Simulation summary

Calculations on rhombohedral potassium chromium plutonium sulfide K3CrPu3S8 (R-3m) with r2SCAN+rVV10 yield a dNN(Cr–S) of 2.50 Å, a dNN(Pu–S) of 2.75 Å and a dNN(K–S) of 3.13 Å.
With r2SCAN meta-GGA, we obtain for tetragonal titanium vanadium silicide TiV4Si3 (I4/mcm) a shear modulus of elasticity of 109 GPa, a Young's modulus (Y) of 259 GPa, a Poisson's ratio ν of 0.19, a ρ_calc of 5.22 g/cm³, a bulk modulus of 137 GPa and an elastic anisotropy index Aᵁ of 0.26.
With r2SCAN meta-GGA, we obtain for tetragonal tantalum nickel germanide Ta4NiGe (P4/mcc) an imaginary part of the interband dielectric function at 0.5 eV of 61, an imaginary part of the interband dielectric function at 0.75 eV of 39, an imaginary part of the interband dielectric function at 1 eV of 38, an imaginary part of the interband dielectric function at 1.25 eV of 29, an imaginary part of the interband dielectric function at 1.5 eV of 32 and an imaginary part of the interband dielectric function at 2 eV of 24.
With r2SCAN meta-GGA, we obtain for MgRh6GeAs3 (P-6m2) an imaginary part of the interband dielectric function at 0.5 eV of 51, an imaginary part of the interband dielectric function at 0.75 eV of 38, an imaginary part of the interband dielectric function at 1 eV of 32, an imaginary part of the interband dielectric function at 1.25 eV of 27, an imaginary part of the interband dielectric function at 1.5 eV of 23 and an imaginary part of the interband dielectric function at 2 eV of 19.
With r2SCAN+U+rVV10, we obtain for monoclinic FeO8P2Sb (P21/m) an iron electric field gradient (Vzz) of 9.59 ×10²¹ V/m², a ηQ(Fe) of 0.88, an antimony electric field gradient (Vzz) of -33.7 ×10²¹ V/m², a ηQ(Sb) of 0.26, a magnitude of e²qQ/h at the Sb site of 442 MHz and a highest zero-field quadrupole resonance frequency of the Sb nuclei of 131 MHz.
Calculations on orthorhombic bismuth sesquioxide (Pbcn) with r2SCAN+rVV10 yield a volume per atom of 17.0 A^3/atom. Experimentally, Bi2O3 (P-421c) has a volume of 16.88 Å³/atom (diffraction).
Calculations on monoclinic C10H10N12NiO2 (P21/c) with r2SCAN+rVV10 yield a distance to the convex hull of 238 meV atom⁻¹, a cohesive energy per atom of 4.89 eV atom⁻¹ and a ρ_calc of 1.93 g/cm³.
With r2SCAN shifted to the HSE06 gap + SOC, we obtain for orthorhombic calcium bismuth niobium oxide Ca2BiNbO6 (Cmc21) a direct absorption onset at α = 1 μm⁻¹ of 4.53 eV, a theoretical E_onset − Eg of 0.60 eV, a direct absorption onset at α = 10 μm⁻¹ of 4.90 eV, an α at 589 nm (direct transitions only) of 0.00 per μm and a limiting efficiency of a 0.5-micrometre-thick solar cell based on the direct absorption spectrum of 0.0 %.
Calculations on orthorhombic Zr-Ir-Ga compound ZrIrGa (Pnma) with r2SCAN meta-GGA yield a reflectance trough wavelength of 590 nm and a reflectivity at the dip wavelength of 49 %.
Calculations on cubic Ce-Pu-Al compound CePuAl4 (F-43m) with r2SCAN meta-GGA yield a magnetic moment at the Ce site of 0.87 μB and a magnetic moment at the Pu site of 5.25 μB.
Calculations on WF6 (Pnma) with r2SCAN+rVV10 yield a tungsten electric field gradient (Vzz) of 0.84 ×10²¹ V/m² and a ηQ(W) of 0.28.
With r2SCAN meta-GGA, we obtain for hexagonal La-Mg compound LaMg15 (P-6m2) a real part of the dielectric constant at a wavelength of 633 nm of -26 and an ε2 at 633 nm of 16.
With r2SCAN meta-GGA, we obtain for tetragonal nickel rhodium indium boride Ni2RhInB (P4/mmm) an elastic stiffness constant C11 of 326 GPa, an elastic stiffness constant C12 of 131 GPa, an elastic stiffness constant C13 of 110 GPa, an elastic stiffness constant C33 of 388 GPa, an elastic stiffness constant C44 of 23.5 GPa and an elastic stiffness constant C66 of 59.5 GPa.
With r2SCAN shifted to the HSE06 gap, we obtain for tetragonal titanium nickel gallium antimonide Ti2Ni2GaSb (I-42d) an index of refraction at 589 nm for light polarized perpendicular to the c-axis of 5.00 and a refractive index along the c axis at 589 nm of 4.29.
Calculations on monoclinic potassium terbium erbium telluride K2TbErTe4 (P2/m) with r2SCAN+rVV10 yield a splitting of the top two valence bands of 0.00 eV.
Calculations on monoclinic In-Ga-Sn compound In5Ga2Sn2 (C2/m) with r2SCAN meta-GGA yield an E_form of 0.06 eV atom⁻¹.
Calculations on orthorhombic C6H4N2O5 (P212121) with r2SCAN + SOC yield a valence-band spin splitting Δv of 1 meV and a conduction-band spin splitting of 0.00 meV.
With r2SCAN meta-GGA, we obtain for monoclinic cesium chromium selenide CsCr5Se8 (C2/m) a hole effective mass along a direction 12° from [10−1] of 0.72 mₑ, a b-axis hole effective mass of 2.4 mₑ and a hole effective mass along a direction 27° from [101] of 10 mₑ.
With r2SCAN meta-GGA, we obtain for NiZr6N3 (P21/m) a dNN(Zr–N) of 2.22 Å and a dNN(Ni–Zr) of 2.51 Å.
With HSE06 hybrid DFT, we obtain for tetragonal Nb-Ru-Pd-Sn compound Nb2RuPdSn2 (I-42d) a theoretical bandgap energy of 0.99 eV.
Calculations on monoclinic ClIV (C2/m) with r2SCAN+U+rVV10 yield a dNN(V–Cl) of 2.51 Å and a dNN(V–I) of 2.83 Å.
With r2SCAN shifted to the HSE06 gap, we obtain for Sr2H2S (P-3m1) an index of refraction at 589 nm for light polarized perpendicular to the c-axis of 1.98 and a refractive index along the c axis at 589 nm of 2.01.
With r2SCAN+U, we obtain for monoclinic nickel(II) diselenite (C2/c) an average QTAIM charge of Ni of 1.43 e, an average QTAIM charge of Se of 2.09 e and an average QTAIM charge of O of -1.12 e.
With r2SCAN meta-GGA, we obtain for K3Ti2NbO8 (P-3m1) an average QTAIM charge of K of 0.86 e, an average QTAIM charge of Ti of 2.19 e, an average QTAIM charge of Nb of 2.92 e and an average QTAIM charge of O of -1.23 e.
Calculations on CaYAuSi3 (Fmmm) with r2SCAN meta-GGA yield a Drude plasma frequency of 3.43 eV, an rms band velocity at the Fermi level of 5.04 ×10⁵ m/s, a product of resistivity and mean free path of 22.2 ×10⁻¹⁶ Ω m², a lowest plasma frequency ωp of 3.06 eV, a maximum plasma frequency of 3.91 eV and a resistivity–mean free path product along the best axis of 18.0 ×10⁻¹⁶ Ω m².
With r2SCAN+rVV10 shifted to the HSE06 gap, we obtain for C9H16CuN2O7 (P-1) a static refractive index n(0) of 1.60, an optical dielectric constant of 2.56, a n(589 nm) of 1.62, an optical birefringence (λ → ∞) of 0.219, a birefringence value (Δn) at λ = 589 nm of 0.234 and an Abbe number of 48.
Calculations on orthorhombic Zr-Pd-Pt compound ZrPd6Pt5 (Immm) with r2SCAN meta-GGA yield an occupation n_4d per Zr atom of 2.8, a barycentre of the filled part of the Zr 4d band referenced to the Fermi energy of -3.35 eV, an occupation n_4d per Pd atom of 9.3, a barycentre of the filled part of the Pd 4d band referenced to the Fermi energy of -2.83 eV, an occupation n_5d per Pt atom of 9.0 and a barycentre of the filled part of the Pt 5d band referenced to the Fermi energy of -3.03 eV.
Calculations on C8H20N2O4 (P-1) with r2SCAN+rVV10 yield a mh at 4° to [100] of 18 mₑ and a hole effective mass at 10° from the normal to the ac plane of 42 mₑ.
Calculations on orthorhombic barium chromium nitride Ba3CrN4 (Pbca) with r2SCAN meta-GGA yield an effective mass of electrons along the crystallographic a axis of 0.77 mₑ, an effective mass of electrons along the crystallographic c axis of 0.91 mₑ and an electron m* (∥ b) of 3.8 mₑ.
Calculations on K2Te4O9 (P21/c) with r2SCAN + SOC yield a valence-band spin splitting Δv of 0.00 meV, a valence-band linear Rashba/Dresselhaus spin-splitting coefficient of 0.00 eV Å, a conduction-band spin splitting of 0.00 meV and a spin-splitting coefficient αCB of 0.00 eV Å.
With r2SCAN meta-GGA, we obtain for tetragonal yttrium zirconium indium oxide Y2ZrInO (P4/mmm) a Drude plasma frequency of 3.17 eV, an rms band velocity at the Fermi level of 4.04 ×10⁵ m/s, a product of resistivity and mean free path of 20.4 ×10⁻¹⁶ Ω m², a lowest plasma frequency ωp of 3.14 eV, a maximum plasma frequency of 3.19 eV and a resistivity–mean free path product along the best axis of 20.0 ×10⁻¹⁶ Ω m².
With HSE06 hybrid DFT, we obtain for triclinic AuBr3ClFe (P1) a theoretical Eg^dir of 2.09 eV and a theoretical Eg^SOC of 1.94 eV.